* Mn6Zn2CN in P4/mmm: PBEsol (remark: doubtful: it includes the strain energy of another functional's geometry) formation energy per atom -0.12 eV atom⁻¹
* alpha-tungsten trioxide in P4/nmm: PBEsol formation energy per atom -2.21 eV atom⁻¹; vs experimental value: WO3 (P21/c): formation enthalpy = -842.9 kJ/mol